Calculated properties

In the lab, unstrained CoSi2 (Fm-3m) shows a volume of 12.87 Å³/atom (diffraction). With LDA, we obtain for CaF2-type cobalt disilicide (-0.5% biaxial strain parallel to (001)) a mean atomic volume of 12.2 Å3/atom.

Calculations on ordered Ga0.75Al0.25N (Cm) with GFN1-xTB (tight binding) yield a mean atomic volume of 12.8 Å3/atom.